DFT results

r²SCAN run on Au4Ga3Bi3 [P3m1], ε_biax = -1% in the (0001) plane finished: volume = 23.3 Å³/atom
HSE run on SrMnAs [P4/nmm], at 4.5 GPa (remark: doubtful: it relaxed to a cell whose proportions differ from the given one's by over 8%) finished: volume = 22.3 Å³/atom
LDA run on kesterite CZGeS, uniaxial [110] strain of -1% finished: volume = 17.6 Å³/atom
SOGGA run on rhombohedral tetraaluminium tricarbide [R-3m] finished: volume = 11.4 Å³/atom; vs experiment: volume = 11.42 Å³/atom (diffraction)
r²SCAN run on Ca3In2As4 [C2/m] finished: volume = 25.6 Å³/atom
r2SCAN+D3(BJ) run on VRh8 [I4/mmm] finished: volume = 13.4 Å³/atom
r²SCAN run on Mg4Pb4Te3SSe4 [P1] finished: volume = 26.7 Å³/atom
r²SCAN run on Pb3ZnSSe3 [Amm2], at 0.5 GPa finished: volume = 27.6 Å³/atom
GGA-PBEsol run on Mn4Fe [I4/m] (remark: doubtful: it relaxed to a cell whose proportions differ from the given one's by over 8%) finished: volume = 10.6 Å³/atom
GFN1-xTB (tight binding) run on bismuth monotelluride [Fm-3m] finished: volume = 30.6 Å³/atom; vs experiment: volume = 33.85 Å³/atom (diffraction)
LDA run on argon [P6_3/mmc], at 8 GPa finished: volume = 21.2 Å³/atom
MACE-MPA-0 (machine-learned potential) run on BaPdF5 [Immm], ε_biax = +1% in the (001) plane finished: volume = 20.2 Å³/atom
PET-MAD-S 1.6 (machine-learned potential) run on V2PdAuS4 [P312] finished: volume = 16.4 Å³/atom
rigid-ion Morse (force field) run on Zn4Si3GeO12 [P-1] finished: volume = 8.7 Å³/atom
OFR2 run on WSi [P213] finished: volume = 14.3 Å³/atom
r²SCAN run on SrSiCl6 [Fm-3m] finished: volume = 32.9 Å³/atom
r2SCAN+D3(BJ) run on Ta2PdS6 [C2/m] finished: volume = 19.4 Å³/atom; vs experiment: volume = 19.25 Å³/atom (diffraction)
r²SCAN run on TaNb2Ni2Al7 [Cm], +2% biaxial strain in the (100) plane finished: volume = 15.4 Å³/atom
r2SCAN+D3(BJ) run on C4H6I2N2Zn [Cmcm] finished: volume = 16.9 Å³/atom; vs experiment: volume = 17.37 Å³/atom (220 K, diffraction)
GGA-PBEsol run on Ag4Bi3SbO4S4 [I4mm] finished: volume = 17.1 Å³/atom
LDA run on scandium orthoniobate [Cmmm], uniaxial [100] strain of -1.6% finished: volume = 11.4 Å³/atom
MACE-MPA-0 (machine-learned potential) run on LiZn2SbSe4 [I-42m] finished: volume = 26.8 Å³/atom
rev-vdW-DF2 run on Sn3Br4I2 [P-3m1], -1% biaxial strain in the (0001) plane finished: volume = 36.1 Å³/atom
SevenNet-l3i5 (machine-learned potential) run on In2NBi [P4/nmm] finished: volume = 22.7 Å³/atom